Computed values

Within PBEsol+DMFT, TiHfIn (space group No. 129) (keeping the ScHfIn lattice) is found to have a theoretical energy gap of 0.00 eV.

Within HSE, Li7TaO6 (space group No. 146) ([0001], [11-20] shear strain component = +1.5%) is found to have a theoretical energy gap of 6.12 eV.

Within GGA-PBEsol, Au2ZnGeS4 (space group Pmn21) is found to have a cell volume per atom of 20.7 Å³/atom.

Within HISS, La5Pb4 (space group No. 12) is found to have a theoretical energy gap of 0.00 eV.

Within SOGGA11, Zr3TiC2Ga2 (space group No. 156) (keeping the Zr3TiC2Sn2 lattice) is found to have an electronic density of states near the Fermi level (within about 0.2 eV) of 0.345 states/eV per atom.

CsBi4Te6 (space group C2/m) (+1% biaxial strain in the (100) plane) was studied in HSEsol, where its effective mass of electrons equals 0.26 m0.

Within PET-OMat-S (machine-learned potential), K2NaSmCl6 (space group No. 225) is found to have a ΔHf of -2.22 eV per atom.

K2GeClBr5 (space group No. 107) was studied in r²SCAN (remark: doubtful), where its hole effective mass (harmonic mean over directions) equals 1.097 m0.

Sc4ZrO (space group No. 15) was studied in DFT-LDA, where its electronic density of states near the Fermi level (within about 0.4 eV) equals 1.188 states/eV per atom.

Within MGGAC, Ba2MnTaO6 (space group No. 225) (keeping the Ba2YbTaO6 lattice) is found to have an electronic density of states near the Fermi level (within about 0.2 eV) of 0.175 states/eV per atom, a spin polarization near the Fermi level of 100 % and a maximum atom-resolved spin moment of 3.982 Bohr magnetons.

Within SCAN, rock-salt SrO (space group No. 225) (ε_biax = +3% in the (110) plane, all other strains zero) is found to have a strain energy Es of 20.47 meV per atom and an average in-plane stress (tensile positive) of 6.027 GPa.

Within r²SCAN+D3(BJ), AlGaS2Se (space group Cmc21) (-1.6% biaxial strain in the (010) plane) is found to have a cell volume per atom of 20.1 Å³/atom.

MnRhCoGe (space group No. 216) was studied in HSE, where its ΔHf equals -0.57 eV per atom.

In the lab, BaTiO3 (P4mm) shows a formation enthalpy of -1659.8 kJ/mol (298 K). Within RPA@r²SCAN, BaTiO3 (space group No. 38) is found to have a ΔHf of -3.37 eV per atom.

Zr3Bi2Sb (space group No. 63) (-4.5% uniaxial deformation along [010]) was studied in r²SCAN+SOC, where its theoretical energy gap equals 0.00 eV.

In experiments on ZnTe (F-43m) at ambient pressure, the band gap is 2.26 eV. ZnTe (space group P63/mmc) (at 4 GPa) was studied in TM, where its theoretical energy gap equals 0.00 eV.

Within GGA-PBEsol, rhombohedral double perovskite Ba2BiTaO6 (6 GPa) is found to have a lowest Γ-point phonon frequency excluding acoustic modes (imaginary reported as negative) of 26.47 cm⁻¹, a one-third of the trace of the high-frequency dielectric tensor of 5.718, a static refractive index n(0) averaged over directions of 2.391 and a ne − no of -0.031.

ZrNb6Au (space group Amm2) was studied in PET-MAD-S 1.6 (machine-learned potential), where its G_VRH equals 39.24 GPa, its E_Hill equals 107.1 GPa, its isotropic Poisson ratio (VRH) equals 0.364, its longitudinal wave speed cL in a polycrystal equals 4.407 km s⁻¹, its isotropic aggregate VS equals 2.036 km s⁻¹ and its elastic Debye temperature θD equals 258.0 K.

Within B3PW91, C18H18Cl2N2O2 (space group No. 2) (ε_biax = -3% in the (010) plane, all other strains zero) is found to have a theoretical minimum vertical band gap of 4.239 eV.

Within GGA-PBEsol, MgHg2Zn3Te6 (space group No. 25) is found to have an effective mass of electrons of 0.05 m0.

Hg2Mg4SeTe5 (space group No. 156) was studied in r²SCAN, where its bulk modulus K equals 40 GPa.

HfNb3CN2 (space group No. 44) was studied in RPA@r²SCAN, where its ΔHf equals -1.04 eV per atom.

MnSnCl6 (space group No. 149) was studied in HSE (remark: not the ground state), where its theoretical energy gap equals 2.22 eV.

Experiment gives TeO2 (alpha-TeO2 (paratellurite), P41212) a smallest direct gap of 3.79 eV (powder, diffuse reflectance spectroscopy). Within HSE, γ-TeO2 (space group P212121) is found to have a theoretical minimum vertical band gap of 4.583 eV and a hole effective mass (harmonic mean over directions) of 3.126 m0.